{"compound": "orthorhombic Zr4Ti2TaBi", "space_group": "#38", "method": "HSE", "mean density of states in a window of roughly ±0.2 eV centred on EF [states/eV per atom]": 0.705}
{"compound": "orthorhombic ordered Al0.25Ga0.75N", "space_group": "#38", "method": "TASK", "calculated VBM–CBM gap [eV]": 3.6, "lab value": "Al0.25Ga0.75N (alloy): optical gap 4.2 eV (film, nanostructure, 10 K, approximate absorption edge, waveguide layer in GaN quantum dot heterostructure, photoluminescence excitation)"}
{"compound": "tetragonal HfCr4Al3", "space_group": "#123", "method": "MACE-MPA-0 (machine-learned potential)", "formation energy [eV/atom]": 0.0}
{"compound": "monoclinic Ga2B3N5", "space_group": "#8", "system": "-0.75% (010) biaxial strain", "method": "GGA-PBEsol", "electron effective mass m* [m_0]": 0.43}
{"compound": "tetragonal BAlPSb", "space_group": "#115", "method": "GGA-PBEsol", "mean density of states in a window of roughly ±0.4 eV centred on EF [states/eV per atom]": 0.191}
{"compound": "tetragonal CdSnP2 (cadmium tin phosphide)", "space_group": "#115", "method": "GGA-PBEsol", "formation energy [eV/atom]": -0.1, "lab value": "CdSnP2 (I-42d): formation enthalpy -89.8 kJ/mol, or -0.233 eV/atom"}
{"compound": "C2N2Te2Se", "space_group": "Pnma", "system": "at 1 GPa", "method": "HSE06+D3(BJ)", "electron effective mass m* [m_0]": 0.59}
{"compound": "orthorhombic In4AlPBi4", "space_group": "#44", "system": "lattice parameters set to In4AlPSb4 values", "method": "GGA-PBEsol", "mean density of states in a window of roughly ±0.2 eV centred on EF [states/eV per atom]": 0.085}
{"compound": "tetragonal V5Cu", "space_group": "#123", "method": "BEEF-vdW", "frequency of the lowest Γ-point optical mode (negative values denote imaginary frequencies) [1/cm]": 92.80}
{"compound": "orthorhombic KCaClBr2", "space_group": "#63", "method": "r²SCAN", "electron effective mass m* [m_0]": 0.77}
{"compound": "cubic RhCo", "space_group": "#221", "method": "GGA-PBEsol", "formation energy [eV/atom]": 0.2}
{"compound": "tetragonal Ti5Co4Al", "space_group": "#123", "system": "-1% (110) biaxial strain", "method": "GGA-PBEsol", "average volume per atom [A^3/atom]": 13}
{"compound": "trigonal TaTi4S7Se3", "space_group": "#156", "method": "HSE06+D3(BJ)", "remark": "doubtful: it includes the strain energy of another functional's geometry", "formation energy [eV/atom]": -1.4}
{"compound": "tetragonal KAg2PS4", "space_group": "#121", "method": "optB88-vdW", "average volume per atom [A^3/atom]": 23, "lab value": "volume 22.56 Å³/atom (diffraction)"}
{"compound": "orthorhombic HfO3", "space_group": "#63", "system": "+1% (010) biaxial strain", "method": "DFT-LDA", "calculated minimum vertical band gap [eV]": 3.364}
{"compound": "triclinic Al5GaN5As", "space_group": "#1", "system": "-2.4% (001) biaxial strain", "method": "r²SCAN", "direction-averaged hole mass mh (harmonic mean) [m_0]": 0.791, "energy relative to the unstrained structure [meV/atom]": 13.74, "mean in-plane normal stress in the tension-positive convention [GPa]": -7.704}
{"compound": "trigonal RuSn4", "space_group": "#152", "method": "r²SCAN", "single-crystal elastic constant C33 [GPa]": 162.8, "single-crystal elastic constant C44 [GPa]": 45.88, "Poisson's ratio from the Hill-averaged bulk and shear moduli": 0.295, "speed of sound (longitudinal, polycrystalline) [km/s]": 4.053, "vt (polycrystal) [km/s]": 2.184, "θD from the mean sound velocity [K]": 254.7}
{"compound": "trigonal HfPtS3Te", "space_group": "#156", "system": "+1.5% uniaxial deformation along [0001]", "method": "rev-vdW-DF2", "average volume per atom [A^3/atom]": 23}
{"compound": "trigonal CoAuCuIn3", "space_group": "#164", "method": "SG4", "mean density of states in a window of roughly ±0.4 eV centred on EF [states/eV per atom]": 0.624}
{"compound": "hexagonal Nb2SiC", "space_group": "#194", "method": "GGA-PBEsol", "average volume per atom [A^3/atom]": 14}
{"compound": "Ca2AlNS2", "space_group": "Cmc21", "method": "HSE", "formation energy [eV/atom]": -1.7}
{"compound": "triclinic C18H12Br4", "space_group": "#2", "system": "+2.4% biaxial strain in (001), no Poisson relaxation", "method": "r²SCAN+D3(BJ)", "remark": "doubtful", "electron effective mass m* [m_0]": 0.70}
{"compound": "paramontroseite vanadium dioxide", "system": "+2% uniaxial deformation along [001]", "method": "vdW-DF-C09", "net spin moment [μ_B/atom]": 0.3}
{"compound": "Mg2As2O7", "space_group": "C2/m", "system": "on the lattice of Mg2Ta2O7", "method": "GGA-PBEsol", "median optical transition energy [eV]": 8.794}
{"compound": "cubic Co2MgSi", "space_group": "#225", "method": "HSEsol", "mean density of states in a window of roughly ±0.2 eV centred on EF [states/eV per atom]": 0.200, "average electron speed at the Fermi level [10⁵ m/s]": 4.045, "Hill shear modulus [GPa]": 139.2, "Young's modulus (Voigt–Reuss–Hill average) [GPa]": 340.2, "single-crystal elastic constant C11 [GPa]": 384.4, "single-crystal elastic constant C12 [GPa]": 113.7}
{"compound": "Li3CoC4", "space_group": "Immm", "method": "SevenNet-0 (machine-learned potential)", "B0 [GPa]": 60}
{"compound": "rhombohedral Cd7HgS7Se", "space_group": "#160", "system": "+2% uniaxial deformation along [0001]", "method": "Stillinger-Weber (force field)", "energy relative to the unstrained structure [meV/atom]": 3.222, "uniaxial tensile stress (negative in compression) [GPa]": 2.054}
{"compound": "CN2OSe2", "space_group": "P212121", "system": "at 1 GPa", "method": "rev-vdW-DF2", "average volume per atom [A^3/atom]": 17}
{"compound": "rhombohedral GaCoF6", "space_group": "#148", "system": "-1.5% uniaxial deformation along [0001]", "method": "r²SCAN", "remark": "doubtful: the run may have ended in a false, metastable or unconverged electronic or spin state", "mean density of states in a window of roughly ±0.2 eV centred on EF [states/eV per atom]": 0.648}
{"compound": "cubic Hf3NbN", "space_group": "#221", "method": "WC", "mean density of states in a window of roughly ±0.2 eV centred on EF [states/eV per atom]": 0.551, "Hill shear modulus [GPa]": 94.17, "Young's modulus (Voigt–Reuss–Hill average) [GPa]": 239.9, "single-crystal elastic constant C11 [GPa]": 280.5, "single-crystal elastic constant C12 [GPa]": 124.6, "single-crystal elastic constant C44 [GPa]": 106.8}
{"compound": "CoFe2Se4", "space_group": "C2/m", "method": "GGA-PBEsol", "mean density of states in a window of roughly ±0.2 eV centred on EF [states/eV per atom]": 0.841, "spin polarization near EF [%]": -19.95, "Hill shear modulus [GPa]": 55.57, "Young's modulus (Voigt–Reuss–Hill average) [GPa]": 139.6, "maximum atom-resolved spin moment [μB]": 1.111, "Poisson's ratio from the Hill-averaged bulk and shear moduli": 0.256}
{"compound": "orthorhombic Zr3Ni4Si3Ge", "space_group": "#44", "system": "-2% (001) biaxial strain", "method": "GGA-PBEsol", "mean density of states in a window of roughly ±0.4 eV centred on EF [states/eV per atom]": 0.400, "energy relative to the unstrained structure [meV/atom]": 13.65, "mean in-plane normal stress in the tension-positive convention [GPa]": -7.831}